Lattice constant c, by material and method

delafossite CuRhO2
- calculated, PBEsol: 16.95 Å
- calculated, PBE: 17.15 Å
- calculated, r2SCAN: 17.07 Å
- measured: 17.09 Å

MnAs2F12 (I-42d)
- calculated, PBE+U: 15.64 Å
- measured: 15.444 Å (293 K)

PrRuSi (P4/nmm)
- calculated, PBEsol: 6.709 Å
- measured: 6.88 Å (diffraction)

NaLiS (P4/nmm)
- calculated, PBEsol: 6.486 Å
- calculated, r2SCAN: 6.495 Å
- calculated, HSE06: 6.493 Å
- measured: 6.495 Å (anti-PbFCl)

hexagonal InGaO3 (P63/mmc)
- calculated, rVV10: 12.26 Å
- calculated, HSE06+D3: 11.96 Å
- calculated, PBE: 12.21 Å
- calculated, PBEsol: 12.06 Å
- calculated, MS2: 12.06 Å
- calculated, LDA: 11.95 Å
- calculated, rev-vdW-DF2: 12.15 Å
- calculated, r2SCAN+D3: 12.01 Å
- measured: 12.039 Å (database record of J. Inorg. Nucl. Chem. 30)

AgAlTe2 (I-42d)
- calculated, PBE: 12.24 Å
- calculated, HSE06: 12.1 Å
- calculated, LDA: 12.03 Å
- calculated, PBE0: 12.09 Å
- calculated, PBEsol: 12.12 Å
- calculated, r2SCAN: 12.1 Å
- calculated, r2SCAN0: 11.98 Å
- calculated, r2SCAN-L: 12.03 Å
- measured: 11.85 Å (chalcopyrite, 298 K)
- measured: 11.83 Å (chalcopyrite)
- measured: 11.84 Å (chalcopyrite, 298 K)

Ba3InSe4Cl (I4/mcm)
- calculated, r2SCAN: 15.21 Å
- measured: 15.015 Å (153 K, diffraction)

Y4Zr3O12 (R-3)
- calculated, HSE06: 26.73 Å
- measured: 9.109 Å (δ-phase, rhombohedral, X-ray powder diffraction)

EuFe2P2 (I4/mmm)
- calculated, PBEsol: 9.963 Å
- measured: 11.248 Å (300 K, powder X-ray diffraction)
- measured: 11.24 Å (tetragonal ThCr2Si2 type, 300 K, powder XRD)

beta-Fe2PO5
- calculated, r2SCAN: 12.49 Å
- calculated, PBEsol: 12.44 Å
- measured: 12.457 Å (293 K, diffraction)
- measured: 12.485 Å (17 K, diffraction)

Sc5Ga3 (P63/mcm)
- calculated, LDA: 5.776 Å
- calculated, BEEF-vdW: 5.936 Å
- calculated, HSEsol: 5.914 Å
- calculated, PBE: 5.948 Å
- calculated, PBEsol: 5.858 Å
- calculated, r2SCAN: 5.946 Å
- calculated, PBE0: 5.973 Å
- calculated, revTPSS: 5.871 Å
- measured: 6.036 Å (Si3Mn5 type)

CrNbF6 (I4/mmm)
- calculated, r2SCAN: 8.549 Å
- measured: 8.453 Å (powder diffraction)